compound & symmetry & case & measured & functional & remark & result \\
\hline
AlRu$_{6}$Ti$_{5}$ & #71 & - & - & GGA-PBEsol & - & softest optical mode frequency at q = 0 (negative if unstable) 140.1 cm^-1 \\
B2 FeRh & - & - & saturation moment per atom 1.85 μB (CsCl-type, polycrystal, 52.0 at.% Rh; high-temperature ferromagnetic phase, extrapolated to 0 K, magnetization) & rSCAN & - & total magnetic moment per atom 2.19 μB/atom \\
CuFeGa$_{2}$ & #123 & +2.4% uniaxial strain parallel to [001] & - & BEEF-vdW & - & total magnetic moment per atom 0.46 μB/atom \\
AgTi$_{2}$ & #139 & ε = -2.25% along [001], all other strain components zero & - & MACE-MPA-0 (machine-learned potential) & - & total energy per atom referenced to zero strain 4.564 meV/atom; σ (uniaxial, tension positive) -3.864 GPa \\
IrNi$_{5}$ & #12 & -0.8% uniaxial strain parallel to [001] & - & r²SCAN & - & total magnetic moment per atom 0.78 μB/atom \\
Cu8SnGe & P422 & -0.5% uniaxial strain along [110] & - & GGA-PBEsol & - & mean atomic volume 13.9 A^3/atom \\
C4OS5 & Pc & at 8 GPa & - & DFT-LDA & - & directionally averaged hole effective mass (harmonic mean) 1.059 mₑ \\
Y2MnNi4As3 & P-4m2 & - & - & SevenNet-l3i5 (machine-learned potential) & - & mean atomic volume 15.8 A^3/atom \\
B4 MgSe & - & - & - & GGA-PBEsol & - & mean atomic volume 26.1 A^3/atom \\
CTl4Cl6O & R3m & - & - & rev-vdW-DF2 & doubtful & electron effective mass m* 0.94 mₑ \\
AgCu$_{4}$In$_{2}$Ni$_{5}$ & #8 & - & - & r²SCAN & - & formation energy per atom 0.06 eV per atom \\
CsCl-type InPd & - & biaxial ε$_{∥}$ = +1.2%, (110) plane & unstrained InPd (B2, Pm-3m): band gap 0 eV (a metal, no gap) & optB86b-vdW & - & calculated band-gap energy 0.00 eV \\
C$_{2}$N$_{2}$Se$_{3}$ & #62 & - & - & MS-PBEl & doubtful: it includes the strain energy of another functional's geometry & formation energy per atom 0.51 eV per atom \\
4H-Si & P63/mmc & - & Si (Fd-3m): Debye temperature 645 K (compiled low-temperature limit) & optB88-vdW & - & θ$_{D}$^el 646.0 K \\
1T-PdSe$_{2}$ & - & - & - & DFT-LDA & - & electronic DOS in a window of about ±0.2 eV centered on the Fermi energy 0.404 states/eV per atom; average Fermi velocity 5.782 10⁵ m/s \\
Ge$_{2}$Lu$_{2}$Zn & #71 & - & - & HSE12s+SOC & - & mean atomic volume 20.3 A^3/atom \\
ordered Sn$_{0.2}$Si$_{0.8}$ & #119 & lattice fixed to that of GeSi$_{4}$ & - & GGA-PBEsol & - & calculated band-gap energy 0.00 eV \\
NaNbO$_{6}$Sc$_{2}$ & #146 & - & - & HSE & - & formation energy per atom -3.17 eV per atom \\
Li2EuGeS4 & I-42m & - & - & GGA-PBEsol & - & maximum local spin moment 6.605 μ_B \\
orthopyroxene GeMgO$_{3}$ & - & biaxial ε$_{∥}$ = -1.5%, (001) plane & - & r²SCAN & doubtful & directionally averaged hole effective mass (harmonic mean) 6.427 mₑ \\
Ca$_{2}$O$_{3}$Pb & #164 & - & - & v2-sregTM & doubtful & electron effective mass m* 1.03 mₑ \\
hexagonal NiO$_{3}$Sr & - & biaxial ε$_{∥}$ = +1.6%, (11$\bar{2}$0) plane & - & AM05 & - & mean atomic volume 12.0 A^3/atom \\
CaCuGe$_{2}$Zn & #119 & - & - & HSE & without LO-TO splitting & ω$_{max}$(Γ) 258 cm^-1 \\
BrCa$_{4}$HN$_{2}$ & #166 & - & - & TASK & - & calculated band-gap energy 3.48 eV \\
Hf3TiBi2As2 & P-3m1 & P-3m1 order with 0% unlike pairs & - & PET-MAD-S 1.6 (machine-learned potential) & - & formation energy per atom -0.72 eV per atom \\
C$_{8}$H$_{4}$Cr$_{2}$S$_{8}$P$_{2}$ & #64 & - & - & rVV10 & - & formation energy per atom 0.33 eV per atom \\
V3FeAl2C2 & P3m1 & -2% biaxial strain in the (0001) plane & - & GGA-PBEsol & - & electronic DOS in a window of about ±0.2 eV centered on the Fermi energy 0.550 states/eV per atom; spin polarization near E$_{F}$ -7.76 %; maximum local spin moment 1.315 μ_B; total energy per atom referenced to zero strain 10.84 meV/atom; mean in-plane stress (negative in compression) -7.561 GPa \\
Sn5Ge3O8 & P4mm & - & - & rev-vdW-DF2 & - & formation energy per atom -1.35 eV per atom \\
CoPdPt$_{4}$ & #47 & - & - & DFT-LDA & - & total magnetic moment per atom 0.49 μB/atom \\
gamma-O$_{5}$Ti$_{3}$ & #15 & - & - & WC & doubtful: the average over energy may be far from the value at the Fermi level itself, and can even change the other way & electronic DOS in a window of about ±0.4 eV centered on the Fermi energy 0.718 states/eV per atom \\
AgBC$_{4}$N$_{3}$P & #160 & +2.4% uniaxial strain parallel to [11$\bar{2}$0] & - & r²SCAN & doubtful & electron effective mass m* 2.95 mₑ \\
BaTiS4 & C2/c & +1% biaxial strain in the (100) plane & - & WC & - & calculated minimum vertical band gap 1.430 eV \\